[r2SCAN meta-GGA] Sc2SiTe (10-10) (R-3m), 3.4 Å film: work function Φ = 4.25 eV
[DFT (PBEsol)] Ca2LaNi (110) (P4mm), 5.0 Å film: work function Φ = 2.78 eV
[HSE06 hybrid DFT] IrCo2Cu2Al5 (010) (C2/m), 6.0 Å film: work function Φ = 4.64 eV
[DFT (PBEsol)] Ca2CuFeO3S (P4/nmm), (100) surface, 3.7 Å film: work function Φ = 4.17 eV
[vdW-DF3-opt2] V11Mo (Immm), (001) surface, 19.0 Å film: work function Φ = 4.96 eV
[r2SCAN meta-GGA] MnGaGe (001) (I4/mmm), 11.5 Å film (remark: doubtful): work function Φ = 4.86 eV
[r2SCAN meta-GGA] MgRh2Bi4 (10-11) (R-3m), 3.9 Å film: work function Φ = 4.27 eV
[r²SCAN+SOC] Fr2NbBr6 (110) (Fm-3m), 11.4 Å film: work function Φ = 4.29 eV
[HISS] MnNi2Zn (110) (Fm-3m), 6.0 Å film: work function Φ = 4.26 eV
[r²SCAN+SOC] LaAlGe2 (001) (Cmcm), 11.8 Å film: work function Φ = 3.61 eV
[DFT-LDA] Mg4In5Ga, (001) film, about 14 Å thick (on the ordered crystal's own axes): work function Φ = 4.05 eV
[r2SCAN meta-GGA] Sc6MnAs2, thin film exposing the (10-10) face, about 12 Å thick (on the ordered crystal's own axes), with La for the outermost Sc (remark: doubtful): work function Φ = 2.39 eV
[HSE06 hybrid DFT] Ni2ZrGe2 (100) (I4/mmm), 3.8 Å film: work function Φ = 4.39 eV
[vdW-DF3-opt1] TiBi4 (P4/mcc), (101) surface, 8.9 Å film: work function Φ = 4.31 eV
[BEEF-vdW] SrLa4Te5 (I4/mmm), (100) surface, 9.1 Å film: work function Φ = 3.03 eV
[HSE06 hybrid DFT] Ru3Rh2CoAl6 (001) (Immm), 12.5 Å film: work function Φ = 4.77 eV
[GAM] 4Ha-TaSe2, isolated sheet, 3 layers (remark: doubtful: the cells may differ in a second way, such as a distortion that only some of them made, so their differences needn't come from the stated change): work function Φ = 5.28 eV; vs experiment: TaSe2 (P63/mmc): work function = 5.5 eV (film, 4 layers, in-situ ultraviolet photoemission)
[DFT (PBEsol)] V3Mo4 (100) (I4/mmm), 7.6 Å film: work function Φ = 4.02 eV
[TM] NbRh (101) (P4/mmm), 11.4 Å film (remark: doubtful: the cells may differ in a second way, such as a distortion that only some of them made, so their differences needn't come from the stated change): work function Φ = 4.35 eV
[mBEEF] SrCoSi (100) (P4/nmm), 7.7 Å film: work function Φ = 3.33 eV
[HSE06 hybrid DFT] Sc4AuGa3 (110) (P4/mmm), 9.4 Å film: work function Φ = 3.99 eV
[r2SCAN meta-GGA] BaRu2O8 (110) (C2/m), 4.7 Å film: work function Φ = 5.91 eV
[DFT (PBEsol)] Hf4Se (100) (I-42d), 8.2 Å film: work function Φ = 3.33 eV
[MS0] ZrNb2N (100) (P4/nmm), 8.2 Å film: work function Φ = 3.30 eV
[HSE06 hybrid DFT] Fe4Co4PtNi (Amm2), (010) surface, 3.6 Å film: work function Φ = 4.35 eV
[HSE12s] Hf3Ru2Pd, (101) film, about 12 Å thick ({310} on the underlying cubic axes): work function Φ = 3.59 eV
[r2SCAN meta-GGA] Sc2SbSe (001) (Pmmn), 13.8 Å film: work function Φ = 4.52 eV
[DFT (PBEsol)] InBiTe2 (11-20) (R-3m), 6.7 Å film: work function Φ = 4.15 eV
[r²SCAN+SOC] CuGe2As3 (010) (Imm2), 5.9 Å film: work function Φ = 5.01 eV
[HSE06 hybrid DFT] Fe2Pt3Ni (110) (P4/mmm), 5.7 Å film (remark: doubtful: the run may have ended in a false, metastable or unconverged electronic or spin state): work function Φ = 4.72 eV
[r2SCAN meta-GGA] Ti3TaW4 (010) (Cmm2), 9.0 Å film: work function Φ = 4.77 eV
[DFT (PBEsol)] Mg2Co3Ga (10-10) (P63/mmc), 4.2 Å film: work function Φ = 3.63 eV